DFT results

With r2SCAN, we obtain for Mn3 Pt7 (C2/m) (spin-paired calculation) an average volume per atom of 14.0 Å³ per atom.
With PBEsol, we obtain for Ru3 V5 (P4/mmm) (biaxially strained by +1.5% in the (001) plane) an average volume per atom of 13.2 Å³ per atom.
Calculations on C8H10 (P2_1/c) (under 4 GPa) with HSE06+D3 yield an average volume per atom of 7.1 Å³ per atom. Measurements on C8H10 (P21/c) at ambient pressure find a volume of 9.18 Å³/atom (160 K, diffraction).
Calculations on H3 Li3 O3 W1 (R3) with MACE-MPA-0 (machine-learned potential) yield an average volume per atom of 10.7 Å³ per atom.
With r2SCAN, we obtain for ordered GaP0.5As0.375Sb0.125 (P3m1) (-1% [11-20] uniaxial strain) an average volume per atom of 22.0 Å³ per atom.
With r2SCAN+D3(BJ), we obtain for InGaS3 (Cmc21) (+1.2% biaxial strain in the (010) plane) an average volume per atom of 22.6 Å³ per atom.
With r2SCAN, we obtain for Ag6 In1 Ni3 Sb1 (Cm) (+0.5% [010] uniaxial strain) an average volume per atom of 16.2 Å³ per atom.
Calculations on Mo1 Si4 Ti3 (Pmmm) (biaxially strained by +3% in the (001) plane) with PBEsol yield an average volume per atom of 14.6 Å³ per atom.
With PET-MAD-S 1.6+D3(BJ) (machine-learned potential), we obtain for C10Cl8 (octachloronaphthalene) (P2_1/c) an average volume per atom of 18.3 Å³ per atom. Measurements on C10Cl8 (P21/c) find a volume of 17.53 Å³/atom (100 K, diffraction).
With EAM (force field), we obtain for ordered Mo0.5W2.5Ta (Pm) an average volume per atom of 16.3 Å³ per atom.
With PBEsol, we obtain for Cd1 Mn3 Se2 Te2 (R3m) (under 1.5 GPa) (remark: not the ground state) an average volume per atom of 27.2 Å³ per atom.
With PET-OMat-S (machine-learned potential), we obtain for Ti2MnIr2PdIn2 (P-4m2) an average volume per atom of 15.8 Å³ per atom.
Calculations on ZnTl2CdF6 (P4/mmm) (at 3 GPa) with HSE06 yield an average volume per atom of 15.5 Å³ per atom.
Calculations on Li4 Np1 O5 (I4/m) with PBEsol+U yield an average volume per atom of 9.8 Å³ per atom.
Calculations on Sc5In4Tl (P4/mmm) with PET-OMAD-S (machine-learned potential) yield an average volume per atom of 21.7 Å³ per atom.
With r2SCAN, we obtain for Cr1 V6 W1 (P4/mmm) an average volume per atom of 13.3 Å³ per atom.